Calculations on Pb substituting for Sn in Li2HgSnTe4 (space group I-42m) (1 in 4) with DD-RSH-CAM yield a computed largest energy gap near the Fermi level of 0.943 eV and a computed energy gap between occupied and unoccupied states of 0.943 eV. With DFT (PBEsol), we obtain for a substitutional I impurity at the Te site (site 9 of 9) in monoclinic Zn10STe9 (space group Cm) (5.56% I-doped) a computed largest energy gap near the Fermi level of 0.805 eV and a computed energy gap between occupied and unoccupied states of 0.000 eV. Calculations on the neutral vanadium self-interstitial in rhombohedral VCoSi (space group R-3m) (cell size N_atoms = 24) with HSE06 hybrid DFT yield a computed largest energy gap near the Fermi level of 0.300 eV and a computed energy gap between occupied and unoccupied states of 0.000 eV. Calculations on S substituting for Cl in FrCdCl3 (space group P63/mmc) (1 in 18) with EV93 yield a computed largest energy gap near the Fermi level of 3.075 eV and a computed energy gap between occupied and unoccupied states of 0.752 eV. With DD-RSH-CAM, we obtain for tetragonal Rb2NaMnF6 (space group I4/mmm) (remark: doubtful) a computed largest energy gap near the Fermi level of 8.700 eV. With HSE06 hybrid DFT, we obtain for a substitutional Sr impurity at the K site in rhombohedral KCdN3O6 (space group R3) (substitution level 1/4) a computed largest energy gap near the Fermi level of 3.191 eV, a computed energy gap between occupied and unoccupied states of 0.141 eV, a total spin moment per cell of 1 μ_B and a largest local magnetic moment (spin contribution) of 0.134 μ_B. Calculations on a neutral Se vacancy (site 4 of 4) in ZnIn3AsSe4 (space group P1) (36-atom cell) with DFT (PBEsol) yield a computed largest energy gap near the Fermi level of 1.073 eV and a computed energy gap between occupied and unoccupied states of 1.073 eV. Calculations on a substitutional Se impurity at the P site in orthorhombic GaAl3PSb3 (space group Amm2) (substitution level 1/4) with TASK yield a computed largest energy gap near the Fermi level of 1.011 eV and a computed energy gap between occupied and unoccupied states of 0.000 eV. With HISS, we obtain for a neutral O-site vacancy (site 4 of 4) in JBW-type SiO2 (cell size N_atoms = 36) a computed largest energy gap near the Fermi level of 7.385 eV and a computed energy gap between occupied and unoccupied states of 7.385 eV. Experimentally, undoped SiO2 (quartz, P3121) has a band gap of 9.0 eV (approximate). With r2SCAN meta-GGA, we obtain for a neutral Sb-site vacancy in trigonal Ba3NiSb2O9 (space group P-3m1) (cell size N_atoms = 30) (remark: doubtful: the run may have ended in a false, metastable or unconverged electronic or spin state) a computed largest energy gap near the Fermi level of 0.816 eV. With DFT (PBEsol), we obtain for a neutral Ag-site vacancy (6-fold site) in triclinic CsAg3Br6 (space group P1) (cell size N_atoms = 30) (remark: doubtful: the moment doesn't fit the electron count, so bands are partly filled on this k-mesh) a computed largest energy gap near the Fermi level of 1.869 eV and a computed energy gap between occupied and unoccupied states of 0.000 eV. Calculations on In substituting for Si in thortveitite (Sc2Si2O7) (space group C2/m) (1 in 8) with HSE06 hybrid DFT yield a computed largest energy gap near the Fermi level of 5.670 eV, a computed energy gap between occupied and unoccupied states of 0.145 eV, a total spin moment per cell of 1 μ_B and a largest local magnetic moment (spin contribution) of 0.266 μ_B. Calculations on a substitutional Ta impurity at the Zn site in chalcopyrite ZnGeAs2 (substitution level 1/8) with HSE06 hybrid DFT yield a computed largest energy gap near the Fermi level of 0.224 eV and a computed energy gap between occupied and unoccupied states of 0.000 eV. As measured, undoped ZnGeAs2 (chalcopyrite, I-42d) has a band gap of 1.15 eV (at Γ). Calculations on rhombohedral Bi2Se3 with HSE06+D3(BJ) yield a computed largest energy gap near the Fermi level of 0.867 eV and a computed energy gap between occupied and unoccupied states of 0.867 eV. When it is measured, the band gap is 0.27 eV (tetradymite, 298 K). Calculations on Ge8Ru2AsP7 (space group P1) (close pair) with HISS yield a computed largest energy gap near the Fermi level of 2.335 eV and a computed energy gap between occupied and unoccupied states of 2.335 eV. Calculations on rhombohedral Ge4Sb2Te7 (space group R-3m) with HISS yield a computed largest energy gap near the Fermi level of 0.644 eV and a computed energy gap between occupied and unoccupied states of 0.644 eV. With r2SCAN meta-GGA, we obtain for Ca2MnWO6 (space group P21/c) (remark: not the ground state) a computed largest energy gap near the Fermi level of 0.944 eV and a computed energy gap between occupied and unoccupied states of 0.944 eV. Calculations on monoclinic AuSbOS (space group P2_1) with r2SCAN meta-GGA yield a computed largest energy gap near the Fermi level of 1.674 eV and a computed energy gap between occupied and unoccupied states of 1.674 eV. With DD-RSH-CAM, we obtain for the neutral Ge self-interstitial in triclinic KGeCl3 (space group P-1) (cell size N_atoms = 30) a computed largest energy gap near the Fermi level of 4.151 eV and a computed energy gap between occupied and unoccupied states of 4.151 eV. Calculations on C substituting for O (site 1 of 4) in CaAl4O7 (space group C2/c) (1 in 28) with HSE06 hybrid DFT yield a computed largest energy gap near the Fermi level of 2.767 eV, a computed energy gap between occupied and unoccupied states of 2.767 eV, a total spin moment per cell of 2 μ_B and a largest local magnetic moment (spin contribution) of 1.029 μ_B. With PBEsol0, we obtain for a neutral La-site vacancy in orthorhombic LaHfNO2 (space group I2_12_12_1) (cell size N_atoms = 30) a computed largest energy gap near the Fermi level of 2.622 eV, a computed energy gap between occupied and unoccupied states of 0.585 eV, a total spin moment per cell of 3 μ_B and a largest local magnetic moment (spin contribution) of 0.462 μ_B. Experimentally, undoped LaHfNO2 (Pnma) has a band gap of 3.35 eV. With HSE06 hybrid DFT, we obtain for a substitutional Cl impurity at the F site (next to 2 Co) in orthorhombic Ag2CoAlF7 (space group Imma) (substitution level 1/28) (remark: doubtful: two programs disagree under PBEsol) a computed largest energy gap near the Fermi level of 3.325 eV and a computed energy gap between occupied and unoccupied states of 3.325 eV. Calculations on GeS2 (space group Fdd2) with DFT-LDA yield a computed largest energy gap near the Fermi level of 2.195 eV and a computed energy gap between occupied and unoccupied states of 2.195 eV. In the lab, GeS2 (amorphous) shows an optical gap of 3.2 eV (298 K, approximate). Calculations on orthorhombic Pb2FeTaO6 (space group Amm2) with HISS (remark: not the ground state) yield a computed largest energy gap near the Fermi level of 3.179 eV, a computed energy gap between occupied and unoccupied states of 3.179 eV and a largest local magnetic moment (spin contribution) of 4.192 μ_B. Experimentally, Pb2FeTaO6 (alloy, R3m) has an ordered moment of 3.08 μB (for Fe, 10 K, neutron powder diffraction). With DFT-LDA, we obtain for RbLiTeCl6 (space group P312) a computed largest energy gap near the Fermi level of 3.034 eV and a computed energy gap between occupied and unoccupied states of 3.034 eV. With HSE06 hybrid DFT, we obtain for trigonal Mg3Zn3S4Te2 (space group P3m1) a computed largest energy gap near the Fermi level of 1.113 eV and a computed energy gap between occupied and unoccupied states of 1.113 eV. Calculations on a substitutional P impurity at the S site (site 2 of 3) in monoclinic Ge2S3Se (space group Cm) (5.56% P-doped) with HSE06+D3(BJ) yield a computed largest energy gap near the Fermi level of 1.845 eV, a computed energy gap between occupied and unoccupied states of 1.845 eV, a total spin moment per cell of 1 μ_B and a largest local magnetic moment (spin contribution) of 0.373 μ_B. Calculations on Ag2GeSTe2 (space group Cm) with HSE06 hybrid DFT yield a computed largest energy gap near the Fermi level of 0.728 eV and a computed energy gap between occupied and unoccupied states of 0.728 eV. Calculations on Cu2HgSiS4 (space group Pmn21) with MS-B86bl yield a computed largest energy gap near the Fermi level of 0.668 eV and a computed energy gap between occupied and unoccupied states of 0.668 eV. With HSE12, we obtain for monoclinic Mg6PSe5 (space group Cm) (dopants on nearby sites) a computed largest energy gap near the Fermi level of 2.708 eV and a computed energy gap between occupied and unoccupied states of 2.708 eV. With N12-SX, we obtain for neutral O at an interstitial site in trigonal Cd4Zn2S3Te3 (space group P3m1) (cell size N_atoms = 36) a computed largest energy gap near the Fermi level of 1.434 eV and a computed energy gap between occupied and unoccupied states of 1.434 eV. With HSE06 hybrid DFT, we obtain for a substitutional Cu impurity at the S site in monoclinic SO3 (space group P2_1/c) (12.5% Cu-doped) a computed largest energy gap near the Fermi level of 3.808 eV, a computed energy gap between occupied and unoccupied states of 1.226 eV, a total spin moment per cell of 3 μ_B and a largest local magnetic moment (spin contribution) of 1.334 μ_B.